DFT results

Within GW (G0W0 from PBE), LiPO2 (space group P4mm) is found to have a calculated band gap of 1.61 eV.
CuGaO2 (space group I4mm) (at 4 GPa) was studied in PBE+D3(BJ), where its calculated band gap equals 0.00 eV. When CuGaO2 (delafossite) at ambient pressure is measured, the optical gap is 3.6 eV (direct absorption edge).
Within HSE06, CsRbTeI6 (space group F-43m) is found to have a calculated band gap of 1.80 eV.
Fe3AuNi8 (space group Pmmm) was studied in PBEsol, where its calculated band gap equals 0.00 eV.
Within r2SCAN, zinc-blende silicon carbide is found to have a calculated band gap of 1.75 eV. As measured, it has a band gap of 2.3 eV (3C, indirect).
PbSiBi2 (space group R3m) (P = 2 GPa) was studied in PBE+SOC, where its calculated band gap equals 0.00 eV.
CuSbCl4 (space group C2/m) was studied in r²SCAN+D3(BJ), where its calculated band gap equals 0.78 eV.
Within GFN1-xTB (tight binding), Nb2WMoSe8 (space group Imm2) (+1% biaxial strain in the (010) plane) is found to have a calculated band gap of 0.00 eV.
Within LDA, Hf3Nb3CrN7 (space group Cm) (biaxially strained by +1.5% in the (010) plane) is found to have a calculated band gap of 0.00 eV.
Zr6BiSb (space group P-6m2) (at the lattice parameters of Ti6BiSb) was studied in RPBE, where its calculated band gap equals 0.00 eV.
Within r2SCAN, ZrSi2N4 (space group Cc) is found to have a calculated band gap of 2.19 eV.
monoclinic nickel diphosphide (space group C2/c) (biaxially strained by +0.8% in the (100) plane) was studied in GW (G0W0 from PBE) (remark: doubtful: the k-points may have missed a band edge, or a crossing of bands), where its calculated band gap equals 0.58 eV. In the lab, unstrained NiP2 (C2/c) shows a band gap of 0.73 eV (optical absorption edge at room temperature).